Calculations on ordered In0.75Al0.25P0.75Sb0.25 [Cm] with SevenNet-l3i5 (machine-learned potential) yield a lowest optical phonon at the zone centre (negative if imaginary) of 46.13 cm⁻¹.
With GGA-PBEsol, we obtain for AlLa2Si2 [Immm] a density of states within about 0.2 eV of the Fermi level of 0.774 states/eV per atom, a shear modulus (Hill average) of 48.29 GPa, a Young's modulus (Hill average) of 119.5 GPa, a Drude plasma energy (mean over directions) of 3.608 eV, a resistivity times mean free path, ρλ (mean over directions) of 15.40 10⁻¹⁶ Ω m² and a Poisson's ratio (Hill average) of 0.238.
With r²SCAN, we obtain for GaCuMg2Se4 [I-42m] an elastic constant C33 of 79.86 GPa, an elastic constant C44 of 29.54 GPa, a Poisson's ratio (Hill average) of 0.328, a longitudinal speed of sound in a polycrystal of 4.507 km/s, a transverse speed of sound in a polycrystal of 2.283 km/s and an elastic Debye temperature of 264.2 K.
With HSE, we obtain for ordered Zn0.5Hg0.5Se0.25Te0.75 [P3m1] a calculated smallest direct gap of 0.329 eV and a hole mass (harmonic mean over directions) of 0.143 m_e.
With r²SCAN, we obtain for ScRbS2 [P63/mmc] a volume of 24.4 Å³/atom. Experimentally, ScRbS2 (R-3m) has a volume of 23.98 Å³/atom (293 K, diffraction).
Calculations on chalcopyrite CuGaSe2 [I-42d] (at 1 GPa) with r²SCAN (remark: without LO-TO splitting) yield a top optical phonon of 253 cm-1. In the lab, CuGaSe2 (chalcopyrite, I-42d) at ambient pressure shows a highest zone-centre phonon of 273 cm⁻¹ (single crystal, E mode, Raman).
Calculations on ordered Mg0.25Zn0.75O [I-42m] (+0.5% uniaxial strain along [100]) with PET-OMat-S+D3(BJ) (machine-learned potential) yield an energy relative to the unstrained cell of 0.071 meV/atom and a uniaxial stress, positive in tension of 0.340 GPa.
With r²SCAN, we obtain for MgB2S4 [I4/m] an energy of formation of -0.75 eV/atom.
With RPA@r2SCAN, we obtain for HfO2 (hafnium(IV) oxide) [Pmn21] an energy of formation of -3.74 eV/atom. Experiment gives HfO2 (phase not stated) a formation enthalpy of -273.6 kcal/mol (298.15 K, combustion calorimetry).
With r²SCAN, we obtain for ordered In0.6Ga0.4Bi [R3m] (on the lattice of In3Ga2Sb5) a mean distance to the nearest neighbour of 2.746 Å and a mean distance from the Bi site to its 4 nearest neighbours of 2.771 Å.
Calculations on Co4RhV [F-43m] with OFR2 (remark: doubtful: it includes the strain energy of another functional's geometry) yield an energy of formation of -0.05 eV/atom.
Calculations on LuZr3 [P-6m2] with PET-OMat-S (machine-learned potential) yield a volume of 24.6 Å³/atom.